First-principles data

NiGeSb [P21/c]
functional: r2SCAN+rVV10
E_f: -0.15 eV per atom

zirconium nitride (Zr6N5) [C2/m], (10-1)-oriented surface
functional: r2SCAN meta-GGA
electron work function: 2.68 eV

nickel cobalt oxide (NiCoO3) [R-3], neutral vacancy on the O sublattice, oxygen chemical potential at its upper limit
functional: r2SCAN meta-GGA
formation enthalpy: 2.94 eV

thallium magnesium cadmium chloride (Tl24Mg3CdCl32) [Pm-3m]
functional: HSEsol
volume: 32.9 Å³/atom

intermetallic Pt4Cu [I4/m], (121)-oriented surface
functional: r2SCAN meta-GGA
H adsorption energy (r2SCAN): -0.58 eV
ΔE_CO* (r2SCAN): -2.026 eV
atomic hydrogen adsorption energy minus CO adsorption energy from the r²SCAN meta-GGA: 1.45 eV

sodium tantalum carbide (NaTa2C3) [P-3m1]
functional: r2SCAN meta-GGA
E_f: -0.02 eV per atom

GeSi2As3 [C2/m]
functional: r2SCAN+D4
magnetic moment: 0.00 μ_B/atom

Rh2Sn [Pnma]
functional: DFT (PBEsol)
calculated electronic band gap: 0.00 eV

Rb2CdSiSe4 [I-42m]
functional: r2SCAN meta-GGA
E_f: -1.04 eV per atom

zirconium tantalum carbide (ZrTa3C4) [I4/mmm], neutral vacancy on the C sublattice
functional: r2SCAN meta-GGA
total magnetic moment difference (cell with one vacancy minus perfect cell): 0.00 μB

cadmium beryllium telluride (CdBe4Te5) [I-4]
functional: r2SCAN meta-GGA
volume: 24.8 Å³/atom

2H-tungsten ditelluride [P63/mmc], start: r²SCAN
functional: GW (G₀W₀@r2SCAN)
calculated electronic band gap: 1.26 eV
experimental value: WTe2 (6-layer polytype, Pmn21): band gap 0.03 eV (film, doped, 2 layers, 10 K, ARPES)